Calculated properties

the PtBa2H6 (110) surface (space group Cmce, no. 64) (8.2 Å film) was studied in HSE06, where its calculated band-gap energy equals 2.96 eV.

As measured, SnO (P4/nmm) has an electron affinity of 3.8 eV (printed film about 4 nm thick, UPS). A sheet of SnO (space group Pmn21) (4 layers) was studied in PBE+D3(BJ), where its electron affinity (EA) equals 3.38 eV.

the MoW2GeSi5 (010) surface (space group Fmm2, no. 42) (20.4 Å film) was studied in LDA, where its N(E) within ~0.2 eV of EF equals 0.348 states/eV per atom.

Within PBE, the AgMg (110) surface (space group Pm-3m, no. 221) (11.4 Å film) (remark: doubtful) is found to have a N(E) within ~0.2 eV of EF of 0.309 states/eV per atom.

A neutral gallium vacancy defect (Vac_Ga) in cubic gallium arsenide (32-atom cell, As-rich) was studied in PBEsol, where its formation energy E_f equals 2.74 eV.

In experiments on ZnS (phase not stated), the band gap is 3.7 eV (298 K). Within LDA+U, zinc sulfide (space group P3m1, no. 156) is found to have a calculated largest eigenvalue gap in the neighborhood of the Fermi level of 2.024 eV and a calculated occupied-unoccupied gap of 2.024 eV.

the cubic germanium telluride (100) surface (6.0 Å film) was studied in LDA, where its VBM depth below vacuum equals 4.28 eV.

Within PET-OMat-S (machine-learned potential), a neutral platinum vacancy defect (Vac_Pt) (next to 3 S and 3 Te) in Pt2SSe2Te (space group P3m1, no. 156) (24-atom cell, from the pure elements) (remark: doubtful: it includes the strain energy of another functional's geometry) is found to have a formation energy E_f of 2.47 eV.

Within PW91, a neutral Sn interstitial in SnO2 (space group P42/nmc) (24-atom cell, Sn-rich) (remark: doubtful: it includes the strain energy of another functional's geometry) is found to have a formation energy E_f of 7.54 eV.

Ga2Cs2Cl3F3 (space group R3m, no. 160) was studied in PBE, where its mass per unit volume equals 3.772 g/cm^3, its average nearest-neighbour interatomic distance equals 2.462 Å, its a-axis lattice constant equals 7.137 Å, its c equals 17.02 Å and its mean bond length at the Ga site for 3-fold coordination equals 2.365 Å.

A sheet of TiSnSe4 (space group C2/m) (3 layers) was studied in LDA, where its N(E) within ~0.2 eV of EF equals 0.277 states/eV per atom.

RbCs3H4 (space group Pm-3m, no. 221) was studied in r2SCAN, where its heat of formation equals -0.26 eV per atom.

the alpha-quartz germanium dioxide (0001) surface (9.6 Å film) was studied in HSE06@PBE, where its electron affinity (EA) equals 4.35 eV.

Experiment gives WTe2 (1T' monolayer, Pmn21) a band gap of 0.06 eV (monolayer, film, ARPES). WTe2 (space group Pmn21) was studied in r²SCAN+rVV10, where its calculated band-gap energy equals 0.00 eV.

Ga4As2BrCl (space group Pm, no. 6) was studied in GW (G0W0 from PBEsol), where its calculated band-gap energy equals 1.31 eV.

Within PBE, the bcc iron (001) surface (space group Im-3m, no. 229) (5.7 Å film) is found to have a net magnetization of 2.76 μB per atom.